First-principles data

- Mg2ZnS3 (Cc): HSE06, without spin-orbit coupling calculated bandgap of the PV cell absorber 4.14 eV
- cubic SmHO (F4̄3m): HSE06, without spin-orbit coupling (remark: 4f levels left out) calculated bandgap of the PV cell absorber 4.72 eV
- rhombohedral ZnAl₄As₄Se (R3m): HSE06, with r²SCAN's spin-orbit correction calculated bandgap of the PV cell absorber 2.04 eV
- monoclinic Cu₂CdGeTe₂S₂ (C2): HSE06, with r²SCAN's spin-orbit correction calculated bandgap of the PV cell absorber 1.07 eV
- monoclinic LaAs₂ (P2₁/c): HSE06, with r²SCAN's spin-orbit correction calculated bandgap of the PV cell absorber 0.41 eV
- Rb2GeS3 (C2/m), light: sun, lifetime: 1, gap: HSE06, bands: semilocal, electron mobility: 11, hole mobility: 7.3, shift: -0.09: HSE06, with r²SCAN's spin-orbit correction and a shift set by hand (remark: with an input set by hand) calculated bandgap of the PV cell absorber 3.30 eV
- rhombohedral InGeTe₃ (R3̄), light: 638, lifetime: 1, gap: HSE06, bands: semilocal: HSE06, with r²SCAN's spin-orbit correction calculated bandgap of the PV cell absorber 0.99 eV
- orthorhombic InGaS₃ (Cmc2₁): HSE06, with r²SCAN's spin-orbit correction calculated bandgap of the PV cell absorber 2.86 eV; vs experiment: InGaS3 (P61): band gap 2.73 eV (imaging spectroscopic ellipsometry)
- orthorhombic SrZrSe₃ (Pnma): HSE06, with r²SCAN's spin-orbit correction calculated bandgap of the PV cell absorber 0.57 eV
- rhombohedral TeS₂ (R3̄m): HSE06, with r²SCAN's spin-orbit correction calculated bandgap of the PV cell absorber 0.69 eV
- monoclinic As₂Se₃ (C2/m): HSE06, with r²SCAN's spin-orbit correction calculated bandgap of the PV cell absorber 1.04 eV; vs experiment: As2Se3 (amorphous): optical gap 1.76 eV (Tauc plot)
- triclinic Te₂Br₂Cl₂ (P1): HSE06, with r²SCAN's spin-orbit correction calculated bandgap of the PV cell absorber 1.72 eV
- orthorhombic ZnSnN₂ (Pna2₁), light: lamp, lifetime: 1, gap: HSE06, bands: semilocal, electron mobility: 590, hole mobility: 22: HSE06, with r²SCAN's spin-orbit correction (remark: with an input set by hand) calculated bandgap of the PV cell absorber 1.36 eV
- chalcopyrite CdSiAs2 (I-42d), light: sun, lifetime: 1, gap: HSE06, bands: semilocal: HSE06, with r²SCAN's spin-orbit correction calculated bandgap of the PV cell absorber 1.39 eV; vs experiment: band gap 1.55 eV (chalcopyrite)
- tetragonal GeTe₂ (I4̄2d), light: sun, lifetime: 1, gap: G0W0, bands: semilocal: G₀W₀@r²SCAN, with r²SCAN's spin-orbit correction calculated bandgap of the PV cell absorber 0.79 eV; vs experiment: GeTe2 (amorphous): optical gap 0.85 eV (film, as-deposited, 100 nm thick, Tauc plot)
- tetragonal CuGa₃As₂Se₂ (P4̄m2): HSE06, with r²SCAN's spin-orbit correction calculated bandgap of the PV cell absorber 0.99 eV